Calculated properties

## monoclinic ordered Sn$_{0.25}$Si$_{0.75}$O$_{2}$ (space group C2, #5)
rigid-ion Morse (force field) results
volume: 14.8 Å³ per atom

## AuCu3-type ScPd$_{3}$
PBE results
lowest optical phonon at the zone centre (negative if imaginary): 129.1 cm⁻¹

## Pt4GeSi (space group C2/m), at 3 GPa
r2SCAN results
calculated band gap: 0.00 eV

## Al4PAs3 (space group Amm2)
GW (G0W0 from PBEsol) results
calculated smallest direct gap: 1.993 eV

## trigonal Cd$_{2}$AsCl (space group P3m1, #156), +2% equibiaxial strain in (0001)
PET-OMat-S (machine-learned potential) results
energy relative to the unstrained cell: 5.703 meV/atom
mean in-plane stress, positive in tension: 1.400 GPa

## hexagonal ordered Si$_{0.5}$Ge$_{0.5}$ (space group P-6m2, #187), -1.5% equibiaxial strain in (10-10)
PET-OMat-S (machine-learned potential) results
volume: 21.5 Å³ per atom

## C40 CrSi$_{2}$, +2% uniaxial strain parallel to [0001]
SevenNet-0 (machine-learned potential) results
energy relative to the unstrained cell: 2.535 meV/atom
uniaxial stress, positive in tension: 3.309 GPa

## orthorhombic hafnium zirconium niobium oxide (Hf$_{2}$ZrNbO$_{8}$) (space group Pmm2, #25), -1% equibiaxial strain in (001)
PBE results
volume: 11.0 Å³ per atom

## trigonal Nb$_{2}$TaCN$_{2}$ (space group P3m1, #156)
MACE-MPA-0 (machine-learned potential) results
remark: without LO-TO splitting
highest zone-center phonon: 530 cm⁻¹

## trigonal Ni$_{2}$NBr (space group P3m1, #156)
r2SCAN+rVV10 results
density of states within about 0.2 eV of the Fermi level: 0.931 states/eV per atom

## alpha-quartz GeO$_{2}$ (space group P3$_{2}$21, #154)
SevenNet-0 (machine-learned potential) results
volume: 14.3 Å³ per atom
experimental value: volume = 13.53 Å³/atom (diffraction)

## orthorhombic ordered Sn$_{0.375}$Si$_{0.625}$ (space group Cmm2, #35), -1% uniaxial strain parallel to [100]
PBEsol results
volume: 24.7 Å³ per atom